Calculated properties

Task: estimate the DFT-r2SCAN result for WSrO4 (I4_1/amd).
Answer: bulk modulus 68 GPa
Experimentally, WSrO4 (scheelite, I41/a) has a bulk modulus of 63 GPa (powder, ADXRD in diamond-anvil cell).

Q: What does DFT-r2SCAN give for the SnBa2SbO6 (111) surface (Fm-3m)?
A: The specific surface energy is 0.41 J m-2.

Task: estimate the DFT-HSE06 result for zinc-blende ZnS (F-43m) (temperature: 300).
Answer: largest principal value of the lattice thermal conductivity tensor at 300 K (HSE06, phonon BTE) 35.46 W/m·K, directionally averaged lattice thermal conductivity κ_L of the isotopically pure crystal at 300 K from the HSE06 phonon BTE 39.56 W/m·K, four-phonon scattering fraction for heat-carrying phonons at 300 K (BTE, HSE06) 17.5 %, MFP below which phonons contribute 50% of κ_lat at 300 K (HSE06, BTE) 305.5 nm, κ_ph(300 K) along a from HSE06 Boltzmann transport calculations 35.46 W/m·K and BTE-calculated LTC along the b axis at 300 K using HSE06 35.46 W/m·K
Experiment gives it a thermal conductivity of 27 W/(m K) (300 K).

Task: estimate the r2SCAN+rVV10 result for the SnHfGeS4 (101) surface (Pnma).
Answer: specific surface energy 0.30 J m-2

Task: estimate the DFT-r2SCAN result for Th4Ga3Pd11La2O10 (Cmce).
Answer: bulk modulus 145 GPa

Task: estimate the DD-r2SCANH with spin-orbit coupling result for Ti2Bi2O7 (Ima2).
Answer: bandgap difference (lowest direct − fundamental, DD-r2SCANH) 0.27 eV

Q: What does DFT-r2SCAN give for MoON (Pmmn)?
A: The heat of formation is -0.91 eV atom⁻¹.

Q: What does DFT-PBEsol give for HfMg2B6 (P6/mmm)?
A: The electrical resistivity at 300 K is 10.2 μΩ·cm.

Task: estimate the r2SCAN+rVV10 result for Ta5Se8 (Pmma) (remark: the magnetic order is undecided).
Answer: total magnetic moment per atom 0.00 μB per atom

Task: estimate the DFT (LDA) result for the BeAu2 (107) surface (I4/mmm).
Answer: specific surface energy 1.33 J m-2

Task: estimate the r2SCAN+rVV10 result for Mg2TeS (Pna2_1) (remark: without LO-TO splitting).
Answer: ω_max(Γ) 349 cm^-1

Q: What does r2SCANh, of the electrons alone, at long wavelengths give for Ti4BiAgBa2O12 (Amm2)?
A: The Δn is 0.103 and the refractive index n is 2.256.

Task: estimate the Boltzmann equation in r2SCAN+U result for GaCo4LiO8 (P6_3mc).
Answer: wave-like tunneling fraction of the lattice thermal conductivity at 300 K from the Boltzmann transport equation with r2SCAN+U 0.74 %, ratio of maximum to minimum directional lattice thermal conductivity at 300 K from the Boltzmann transport equation with r2SCAN+U 1.18, κ_lat along the lowest-conductivity axis (T = 300 K, BTE, r²SCAN+U) 40.86 W/m·K, mean fractional linewidth ⟨Γ/ω⟩ at T = 300 K from the r2SCAN+U phonon Boltzmann equation 0.43 % and r2SCAN+U direction-averaged lattice thermal conductivity κ_L at 300 K 45.8 W/m·K

Task: estimate the a learned potential, harmonic, on a structure that the potential relaxed and DFT didn't result for CoSnNb2O8 (C2/m).
Answer: lowest Γ-point optical phonon frequency from a machine-learned potential (negative if imaginary) 71 cm^-1, MLIP highest zone-center phonon frequency without the non-analytical correction 828 cm^-1, lowest vibrational wavenumber among modes that double the unit cell (machine-learned force field, negative when imaginary) 52 cm^-1, frequency of the most unstable phonon mode with a machine-learned interatomic potential (negative, or 0 if all modes are stable) 0 cm^-1, maximum phonon frequency (machine-learning potential) 852 cm^-1 and MLIP-predicted mean phonon wavenumber 379 cm^-1

Q: What does rev-vdW-DF2 give for Ag5Sb2 (R-3m)?
A: The mass density is 9.19 g/cm3 and the density of states at the Fermi level is 0.352 per eV per atom.

Q: What does HSE06 with spin-orbit coupling where it matters, at 300 K give for ZnO (F-43m)?
A: The conduction-band DOS effective mass from HSE06 is 0.25 m_0.